Simulation summary

| formula | space group | system | theory | result | measured |
|---|---|---|---|---|---|
| tetragonal Pb4 S5 Sn1 | I4/mmm, tetragonal | - | r2SCAN+rVV10 | volume 25.8 Å^3/atom | - |
| rhombohedral silicon monotelluride (SiTe) | R3m, rhombohedral | - | r2SCAN+rVV10 | modulus of elasticity in shear 39 GPa; Young's modulus (Y) 89 GPa | - |
| rock-salt VH | Fm-3m | (211) surface | r2SCAN meta-GGA | specific surface energy 2.13 J/m² | - |
| monoclinic ordered Ba0.25Sr1.75MnGe2OS6 | Cm, monoclinic | - | r2SCAN meta-GGA | modulus of elasticity in shear 20 GPa; Young's modulus (Y) 52 GPa | - |
| LaPd2Zn | Pnma | - | r2SCAN meta-GGA | average surface energy of the equilibrium crystal shape 1.099 J/m²; Wulff area ratio A_{hkl}/A_total for the dominant form 21 %; particle flatness (Wulff model) 1.09; crystal elongation from the Wulff construction 1.13; sphericity of the Wulff shape 0.96; formation energy ΔEf for a 5 nm crystallite -0.602 eV atom⁻¹ | - |
| monoclinic Cu2 Pd1 Te6 | P21/c, monoclinic | - | r2SCAN+rVV10 | volume 27.9 Å^3/atom | - |
| tetragonal ordered AgIn0.5Ga0.5Se2 | I-4, tetragonal | - | the study of doping limits (r2SCAN, against HSE06's band edges) | E_CBM − E_pin for n-type doping -0.03 eV; VBM-referenced Fermi energy at the hole-doping limit -0.03 eV | - |
| monoclinic Ge1 La1 Se3 | P21/c, monoclinic | - | r2SCAN meta-GGA | electronic dielectric permittivity εel (r2SCAN meta-GGA) 7.76 | - |
| stannite copper zinc germanium sulfide | - | - | r2SCAN meta-GGA | modulus of elasticity in shear 37 GPa; Young's modulus (Y) 97 GPa | - |
| thortveitite-type indium disilicate | - | - | DD-r2SCANH with spin-orbit coupling | minimum direct energy gap less the fundamental gap with the dielectric-dependent hybrid DD-r²SCANH 0.13 eV | - |
| tetragonal Pt4 Rh5(1 1 0) surface | I4/mmm, tetragonal | - | r2SCAN meta-GGA | specific surface energy 2.31 J/m² | - |
| cubic Al1 Cu1 Li1 Mg1 | F-43m, cubic | - | r2SCAN meta-GGA | K0 71 GPa | - |
| monoclinic Cu2 Hg1 Se2 Sn1 Te2 | C2, monoclinic | - | r2SCAN+rVV10 | density ρ 6.62 g/cm^3; energy relative to competing phases 22 meV atom⁻¹; E_coh 3.07 eV atom⁻¹ | - |
| rhombohedral Mg2 O6 Sb1 Sc1 | R3, rhombohedral | - | HSE06 hybrid DFT | calculated energy band gap 5.71 eV | - |
| monoclinic palladium pyrophosphate (Pd2P2O7) | C2/c, monoclinic | (2 0 -1) surface | r2SCAN meta-GGA | specific surface energy 0.82 J/m² | - |
| orthorhombic Ge7 La4(0 2 1) surface | C2221, orthorhombic | - | r2SCAN meta-GGA | specific surface energy 0.79 J/m² | - |
| hexagonal indium monosulfide (InS) | P63/mmc, hexagonal | - | r2SCAN+rVV10 | density ρ 4.61 g/cm^3; energy relative to competing phases 14 meV atom⁻¹; E_coh 3.54 eV atom⁻¹ | InS (Pnnm): density = 5.18 g/cm³ |
| tetragonal Mg1 O6 Sr2 Te1(0 0 1) surface | I4/m, tetragonal | - | r2SCAN+U+rVV10 | VBM depth below vacuum 4.27 eV | - |
| rhombohedral tellurium disulfide (TeS2) | R-3m, rhombohedral | - | r2SCAN+D3, under hydrostatic pressure | bulk modulus under hydrostatic pressure 26 GPa | - |
| rhombohedral N1 Ti3 | R-3c, rhombohedral | - | DFT-LDA | modulus of elasticity in shear 86 GPa; Young's modulus (Y) 222 GPa | - |
| Cu3Ag4 | I4/mmm | - | r2SCAN meta-GGA | density ρ 9.95 g/cm^3; energy relative to competing phases 53 meV atom⁻¹; density of states at the Fermi energy 0.28 per eV per atom | - |
| orthorhombic potassium thiocyanate | - | - | r2SCAN+rVV10 | volume 20.2 Å^3/atom | volume = 20.93 Å³/atom (diffraction) |
| zincblende cadmium telluride | - | treated as non-magnetic | r2SCAN+rVV10 | density ρ 5.75 g/cm^3; E_coh 2.43 eV atom⁻¹ | CdTe (F-43m): cohesive energy = 2.2 eV per atom; CdTe (sphalerite, F-43m): density = 5.8569 g/cm³ (298 K, X-ray density) |
| Zr7GeV16O56 | R-3 | - | HSE06 hybrid DFT | calculated Eg^dir 4.05 eV; calculated band gap including spin-orbit coupling 4.03 eV | - |